We ran optB88-vdW on HfSnS2Se2 in Cm and found that its atomic volume is 25.6 A^3/atom.
We ran GFN1-xTB (tight binding) on ordered Ga0.5Al0.5P in R3m and found that its atomic volume is 21.9 A^3/atom.
When Ga5AlN6 in P3m1 (+1.2% biaxial strain in the (0001) plane) is calculated with DFT (PBE), the atomic volume is 11.9 A^3/atom.
We ran PET-OMat-S+D3(BJ) (machine-learned potential) on barium dichloride in P-3m1 and found that its atomic volume is 36.9 A^3/atom. In experiments on BaCl2 (Fm-3m), the volume is 32.95 Å³/atom (diffraction).
When HfTa2C3 in I4/mmm is calculated with DFT (PBE), the atomic volume is 11.6 A^3/atom.
When Ga6P2As3Sb in P3m1 is calculated with PET-OMat-S (machine-learned potential), the atomic volume is 19.6 A^3/atom.
We ran PBE+D3(BJ) on InB5N6 in P-6m2 and found that its atomic volume is 11.3 A^3/atom.
When ScFeGe in P-62m is calculated with DFT (PBEsol), the atomic volume is 14.8 A^3/atom.